Computed values

formula	symmetry	theory	shear modulus [GPa]	Young's modulus [GPa]	measured
Fe7Co2	P-3m1	r2SCAN	100	255	-
magnesium fluoride	Pa-3, #205	r2SCAN	63	160	MgF2 (P42/mnm): shear modulus 53.9 GPa, Young's modulus 114 GPa (polycrystal)
BeAl2Ta2O9	Cc, #9	r2SCAN	100	256	-
CuZnS2	P3m1, #156	r2SCAN	28	76	-
Ge2SiAs	R-3m, #166	r2SCAN+D4	34	82	-
G-type praseodymium disilicate	-	r2SCAN	40	105	-
SrMgZnSb2	P3m1	r2SCAN	27	68	-
TiTa3Re2C	Fd-3m	r2SCAN	143	367	-
Mg2PbBi2	P-3m1, #164	r2SCAN+rVV10	24	60	-
Zn2Ga10SiAs2Te13	P1	r2SCAN	16	38	-
layered LCO	-	r2SCAN+U	105	260	shear modulus 80 GPa (pulse-echo ultrasound), Young's modulus 191 GPa (nanoindentation)
eta-AuSn4	Ccce	PBEsol	13	36	AuSn4 (Aea2): Young's modulus 71 GPa (polycrystal, bulk cast sample, annealed, ultrasonic resonance)
Sc10Ti4N15	C2/m, #12	r2SCAN	161	386	-
Sc3ZrN3	Cm, #8	PBEsol	117	286	-
Li2PdSn	F-43m, #216	r2SCAN+rVV10	32	84	-
Li5Pd4Pt	P4/m	r2SCAN	31	82	-
CoNi2Be3	P-3m1	r2SCAN	140	343	-
Sc4TiN5	I4/m	PBEsol	178	426	-
FeCo2Ni3Pt3	Pmmm, #47	r2SCAN	98	256	-
Ge2SeS	Pmn2_1, #31	r2SCAN+rVV10	22	53	-
Pd2In2Ga	P-3m1, #164	r2SCAN	45	118	-
NaLiPbSnBi6	R3m, #160	r2SCAN+rVV10	18	45	-
Pt8AsS15	P2/m, #10	r2SCAN	26	67	-
La2ZnO4	Pnma	r2SCAN	39	103	-
cubic boron arsenide	-	r2SCAN	137	310	shear modulus 128 GPa (cubic), Young's modulus 388 GPa (cubic, single crystal)
CsIn2Sb2	Immm	r2SCAN+rVV10	8	21.3	-
Zn5In18AlO5N19	Pm, #6	r2SCAN+rVV10	52	140	-
Sc2ZnB6	P6/mmm, #191	PBEsol	159	374	-
W2Tc5Ge2	I4/mmm	r2SCAN	109	290	-
Ta2Se	P4/mmm, #123	r2SCAN	34	86	-
RbNa2PO4	Pna2_1, #33	r2SCAN	24	62	-
titanium(III) oxide	Ibca, #73	r2SCAN+U	64	174	Ti2O3 (R-3c): shear modulus 94.5 GPa